DFT results

[r²SCAN] TiAuGa2 (P4/mmm): net magnetization = 0.00 μ_B/atom
[r²SCAN+rVV10] Y6ScS8 (Fm-3m): net magnetization = 0.00 μ_B/atom
[r²SCAN] ordered Mg0.25Cd0.25Zn0.5S (Pc): volume = 21.7 Å³ per atom
[DD-RSH-CAM with spin-orbit coupling] luzonite-type In0.25Ga0.75P: calculated minimum direct energy gap less the fundamental gap with the dielectric-dependent range-separated hybrid DD-RSH-CAM = 0.00 eV
[DD-r²SCANH with spin-orbit coupling] Mg2ZnTe3 (Cc): calculated VBM–CBM gap = 3.20 eV
[HSE06] BaZrO3 (Imma): calculated smallest valence-to-conduction band separation at the same k-point = 4.73 eV, calculated E_g^SOC = 4.71 eV; vs experiment: BaZrO3 (Pm-3m): band gap = 4.97 eV (powder, 295 K, diffuse reflectance); BaZrO3 (cubic perovskite, Pm-3m): smallest direct gap = 5.3 eV (Gamma-Gamma)
[Boltzmann equation in PBEsol] chalcopyrite MgGeAs2, temperature: 300: mean κ_L at 300 K (BTE, PBEsol) = 8.99 W/m·K, lowest directional κ_L at 300 K from the PBEsol phonon Boltzmann transport equation = 8.74 W/m·K, lattice thermal conductivity anisotropy κ_max/κ_min at 300 K (PBEsol, BTE) = 1.09, average phonon linewidth-to-frequency ratio at 300 K from the Boltzmann transport equation with PBEsol = 0.89 %, ratio of off-diagonal to total phonon thermal conductivity at 300 K in a PBEsol BTE calculation = 1.58 %
[r²SCAN] Gd5Ru2O12 (C2/m), (310) surface: surface energy = 1.30 J m-2
[Boltzmann equation in the hybrid HSE06, with La's mass set to 300] La2SnSe (I41/amd), temperature: 300, mass of: La, mass: 300.0 (remark: without scattering by electrons; metallic, and in good metals electrons carry most of the heat; the lattice part leaves out scattering by electrons, so may be too high): κ_ph,b (300 K, HSE06 BTE, modified mass for one atomic species) = 5.75 W/m·K, lattice thermal conductivity along the c axis at 300 K (BTE, HSE06) with the atomic mass of one element altered = 4.89 W/m·K
[PBEsol] Ba2NiGa (R3m): volume = 34.2 Å³ per atom
[r²SCAN+rVV10] Ba6Rh2Ag (C2/m): volume = 43.6 Å³ per atom
[r²SCAN, from the optical spectrum] HoCoSi2 (Cmcm): ω_p,intra = 4.78 eV
[Boltzmann equation in r²SCAN+rVV10] In2AlAsSe3 (P1), temperature: 300: direction-averaged lattice contribution to the thermal conductivity at 300 K from Boltzmann transport theory at the r2SCAN level = 5.38 W/m·K, worst-direction phonon thermal conductivity k_ph at 300 K (Boltzmann transport, r2SCAN) = 4.88 W/m·K, κ_L anisotropy (max/min) at 300 K from the r²SCAN phonon BTE = 1.18, mean relative phonon linewidth at 300 K (dispersion-corrected r2SCAN) = 1.0 %
[r²SCAN] CrAl3 (I4/mmm): theoretical density = 3.75 g/cm^3, E_compound − E_competing phases = -68 meV/atom, cohesive energy = 3.77 eV/atom, density of states at the Fermi energy = 0.27 per eV per atom
[r²SCAN+rVV10] AgPO4 (C2/c): ΔH_f = -1.43 eV/atom
[strained cells' stresses (r²SCAN)] Sr3P14 (P21/c): longitudinal elastic constant supplied to AMSET = 45 GPa
[HSE06] NaBaLaWO6 (Pnnn): calculated smallest valence-to-conduction band separation at the same k-point = 4.15 eV, calculated E_g^SOC = 4.09 eV, theoretical density = 6.40 g/cm^3, E_compound − E_competing phases = 74 meV/atom
[AMSET (on r²SCAN's bands)] BaTeS3 (Pnma): electron drift mobility in the photodiode = 5.0 cm² V⁻¹ s⁻¹, μ_p in the photodiode = 5.1 cm² V⁻¹ s⁻¹
[r²SCAN] Fe7Pd6 (Pbam): net magnetization = 1.71 μ_B/atom
[HSE06] In2TiO5 (Pnma), temperature: 300: lattice thermal conductivity along the c axis at 300 K (BTE, HSE06) = 4.12 W/m·K
[r²SCAN] Ba2CuS3 (Cmcm) (remark: the magnetic order is undecided): maximum local magnetic moment = 0.23 μ_B, volume magnetization μ_0M = 0.00 T, Fermi-level spin polarization magnitude = 0.00 %, FM stabilisation energy against the most favourable competing order = -2 meV per magnetic atom
[HSE06] Tm(SeO3)F (P21/c) (remark: 4f levels left out): calculated VBM–CBM gap = 5.83 eV
[r²SCAN] Ag3CuS2 (I41/a): volume = 19.2 Å³ per atom; vs experiment: Ag3CuS2 (I41/amd): volume = 18.41 Å³/atom (diffraction)
[r²SCAN] Th3OsTe2 (C2/m), (1 0 -1) surface plane: vacuum work function = 3.29 eV